Simulation summary

We ran r2SCAN on the cadmium mercury telluride Cd5Hg3Te8 (space group P-4) and found that its theoretical maximum gap around the Fermi energy is 0.507 eV and its theoretical energy gap between occupied and unoccupied states is 0.507 eV.

When a neutral Fr vacancy defect (v(Fr)) in francium manganese bromide FrMnBr3 (space group P6_3/mmc) (30-atom cell) is calculated with HSE06 (remark: not the ground state), the theoretical maximum gap around the Fermi energy is 3.392 eV, the total magnetization of the cell is 29 μ_B and the largest single-site spin moment (m_max) is 4.499 μ_B.

When O on the S site (O(S)) (next to 2 Cu and 1 V) in rubidium copper vanadium sulfide RbCu2VS4 (space group Ama2) (1 in 16) is calculated with LDA, the theoretical maximum gap around the Fermi energy is 1.118 eV and the theoretical energy gap between occupied and unoccupied states is 1.118 eV. Measurements on undoped RbCu2VS4 (Ama2) find a band gap of 1.45 eV (optical measurement).

We ran TASK on N on the O site (N(O)) in cesium lithium gallium oxide Cs2Li3GaO4 (space group Ibam) (1 in 16) (remark: doubtful) and found that its theoretical maximum gap around the Fermi energy is 3.387 eV.